First-principles data

Nb₃Hf₂N₅ [I4/mmm] by LDA => N(E) within ~0.2 eV of EF 0.398 states/eV per atom
Al₂NiRh [P4/mmm] by LAK => N(E) within ~0.2 eV of EF 0.524 states/eV per atom, avg. Fermi velocity vF 5.085 10⁵ m/s
Ta2MoC3 [P-3m1] by RPBE => N(E) within ~0.2 eV of EF 0.422 states/eV per atom
PtNi3Si4 [R3] by LDA => N(E) within ~0.2 eV of EF 0.371 states/eV per atom
CoNiPAs [Pmm2], at 16 GPa by r2SCAN => N(E) within ~0.2 eV of EF 0.520 states/eV per atom
fluorite-type NiSi₂ by r2SCAN => N(E) within ~0.2 eV of EF 0.271 states/eV per atom, avg. Fermi velocity vF 6.660 10⁵ m/s
TiTa₂Si₆ [C222], -1% uniaxial strain along [010] by PBEsol => N(E) within ~0.2 eV of EF 0.231 states/eV per atom, ΔE vs. the undeformed cell 1.699 meV per atom, applied uniaxial stress (σ > 0 for tension) -3.778 GPa
TaFePb₂O₆ [P4/mmm] by PBEsol (remark: not the ground state) => N(E) within ~0.2 eV of EF 0.303 states/eV per atom, electron spin polarization in an energy window around EF -45.56 %, largest on-site spin moment 3.246 μ_B [experiment: TaFePb2O6 (alloy, R3m): ordered moment = 3.08 μB (for Fe, 10 K, neutron powder diffraction)]
rhombohedral Cr₂Se₃ [R-3], +2.4% biaxial strain in the (0001) plane, other dimensions held by PBE (remark: doubtful) => N(E) within ~0.2 eV of EF 0.148 states/eV per atom, electron spin polarization in an energy window around EF 97.23 %
MoW₂Zr [P2/m], +1.5% shear strain between [001] and [010] by PW91 => N(E) within ~0.2 eV of EF 0.775 states/eV per atom, avg. Fermi velocity vF 5.005 10⁵ m/s, ΔE vs. the undeformed cell 0.885 meV per atom, shear component of the stress tensor 1.105 GPa
Al₂MnVB₂ [Amm2], +2% biaxial strain in the (001) plane by PBE => N(E) within ~0.2 eV of EF 0.405 states/eV per atom, electron spin polarization in an energy window around EF 19.56 %, largest on-site spin moment 1.141 μ_B
GaSbSe₃, nanosheet, on the lattice of InSbSe3 by PBEsol => N(E) within ~0.2 eV of EF 0.324 states/eV per atom
Al₂Ba₃Si₂ [Immm] by WC => N(E) within ~0.2 eV of EF 0.500 states/eV per atom
HfTa3C4 [Pm-3m], at 5 GPa by r2SCAN => N(E) within ~0.2 eV of EF 0.264 states/eV per atom
Co₂Si [P6₃/mmc] by PBE => N(E) within ~0.2 eV of EF 0.933 states/eV per atom
SrCaTa2O6 [Amm2], on the lattice of SrCaRu2O6 by PBEsol => N(E) within ~0.2 eV of EF 0.245 states/eV per atom